Formula	Symmetry	System	experiment	Method	Remark	Result
SrCaZr2Al8	Cm	neutral interstitial aluminum, 36-atom cell, from the pure elements	-	r2SCAN+SOC	doubtful: it includes the strain energy of another functional's geometry	E_form 3.50 eV
InSb-I	-	(1 1 0) surface, 11.7 Å film	-	GGA-PBEsol	doubtful: it includes the strain energy of another functional's geometry	specific surface energy 0.43 J/m^2
NbSiC2	P3m1	(11-20) surface, 6.4 Å film	-	GGA-PBEsol	-	WF 4.07 eV
CdBe4Au3	R3	zinc substituting for beryllium (13-fold site), 25% Zn	-	GGA-PBE	-	density of states within about 0.4 eV of the Fermi energy 0.226 states/eV per atom
LiBaBi	P-6m2	(11-20) surface, 4.9 Å film	-	GGA-PBEsol	-	specific surface energy 0.54 J/m^2
GeSiN2O	P21	(0 0 1) surface, 9.7 Å film	-	HSE06@PBE	-	electron affinity χ 3.46 eV
ScTlS2	P63/mmc	calcium substituting for thallium, 1 in 8	-	r²SCAN	-	ΔE_sub -1.94 eV
Mg3P2	P-3m1	(11-20) surface, 10.3 Å film	bulk Mg3P2 (Ia-3): band gap = 1.6 eV (approximate value)	PBE0@PBE	-	calculated smallest valence-to-conduction band gap at the same k-point 2.151 eV
NbSi2	P3212	neutral Si vacancy, 27-atom cell, Nb-rich	-	GGA-PBEsol	-	E_form 1.95 eV
Sn2GeSSe5	Cm	two-dimensional (2D) nanosheet, 1 layer	-	PBE+D3(BJ)	doubtful	valence band maximum below the vacuum level 5.94 eV
Cu4In3GaO8	P-3m1	-	-	GGA-PBEsol	-	calculated largest gap near E_F 0.365 eV; calculated E_LUMO − E_HOMO 0.365 eV
Ni2CuIn	P-6m2	-	-	GGA-PBEsol	-	atomic volume 14.7 Å^3/atom
ScGaAlN3	P3m1	(11-20) surface, 9.7 Å film	-	GGA-PBE	-	calculated band gap 1.94 eV
M-YTaO4	-	-	band gap = 5.0 eV (transmittance)	GGA-PBEsol	-	calculated band gap 4.03 eV
Na2SO4	Cmcm	-	formation enthalpy = -330.9 kcal/mol (III, 298 K)	GGA-PBE	doubtful: it includes the strain energy of another functional's geometry	heat of formation -1.78 eV atom⁻¹
4H-Cu	-	(0001) surface, 4.2 Å film	Cu (Fm-3m): work function = 4.4 eV (clean surface)	PBE+D4	-	WF 4.72 eV